Calculated properties

Calculations on ZnTa2 (space group Fmmm) (+1% uniaxial strain along [010]) with DFT-r2SCAN yield an average volume per atom of 16.9 Å³/atom.
Calculations on Sn2AuPd (space group P-3m1) (at 2 GPa) with OFR2 yield an average volume per atom of 20.6 Å³/atom.
With HSE06+D3, we obtain for C18H12P4 (space group P-1) (at 2 GPa) an average volume per atom of 11.1 Å³/atom.
Calculations on GaAgAu4 (space group Cmmm) with DFT-HSE06 yield an average volume per atom of 17.3 Å³/atom.
Calculations on CoScNa2O4 (space group P2/m) with MACE-MPA-0 (machine-learned potential) yield an average volume per atom of 11.2 Å³/atom.
With HSEsol, we obtain for MgZnSi (space group P63/mmc) an average volume per atom of 17.7 Å³/atom.
Calculations on ZrMnY2S6 (space group R3) with PET-OMat-S (machine-learned potential) yield an average volume per atom of 23.0 Å³/atom.
Calculations on AlCd2Cu5 (space group I4/mmm) with MACE-MPA-0 (machine-learned potential) yield an average volume per atom of 14.3 Å³/atom.
Calculations on FeHf3 (space group Pnma) with MACE-MPA-0 (machine-learned potential) yield an average volume per atom of 19.5 Å³/atom.
As measured, ZnS (R3m) has a volume of 19.85 Å³/atom (15-layer polytype, diffraction). Calculations on 15R-ZnS (space group R3m) with Stillinger-Weber (force field) yield an average volume per atom of 19.7 Å³/atom.
With DFT-PBEsol, we obtain for Co2PtSc (space group P4/mmm) (spins parallel) an average volume per atom of 13.5 Å³/atom.
With PET-OMAD-S (machine-learned potential), we obtain for InTi2Si (space group P4/mmm) an average volume per atom of 16.2 Å³/atom.
With DFT-PBEsol, we obtain for Co2TiZr (space group Fm-3m) (-2.4% biaxial strain in the (111) plane) an average volume per atom of 14.0 Å³/atom.
With PET-OMAD-S (machine-learned potential), we obtain for Cu3AgCd2Si2Te8 (space group C2) an average volume per atom of 28.2 Å³/atom.
With rev-vdW-DF2, we obtain for Ga8TeSe4S3 (space group P3m1) (-1.6% biaxial strain in the (0001) plane) an average volume per atom of 23.9 Å³/atom.
With HSEsol, we obtain for Fr3HF2 (space group P-3m1) an average volume per atom of 29.4 Å³/atom.
With DFT-r2SCAN, we obtain for Au3Pd (space group I4/mmm) an average volume per atom of 16.8 Å³/atom.
When C4H10N4O2 (P-1) at ambient pressure is measured, the volume is 8.77 Å³/atom (295 K, diffraction). With r2SCAN+rVV10, we obtain for C4H10N4O2 (space group P-1) (at 4 GPa) an average volume per atom of 7.0 Å³/atom.
Calculations on Ni2CrZn5O8 (space group P4/mmm) with SevenNet-0 (machine-learned potential) yield an average volume per atom of 10.1 Å³/atom.
Calculations on Cd2Ir4WMo (space group P4/mmm) with DFT-PBEsol yield an average volume per atom of 15.5 Å³/atom.
With DFT-PBEsol, we obtain for Mo5Ge3 (space group I4/mcm) an average volume per atom of 14.8 Å³/atom.
With MACE-MPA-0 (machine-learned potential), we obtain for Pd2CaSrO6 (space group Amm2) (-2.4% uniaxial strain along [010]) an average volume per atom of 12.0 Å³/atom.
With DFT-PBEsol, we obtain for NbMo3CN3 (space group Amm2) an average volume per atom of 10.1 Å³/atom.
Calculations on GeSn6C (space group Amm2) with DFT (LDA) yield an average volume per atom of 27.0 Å³/atom.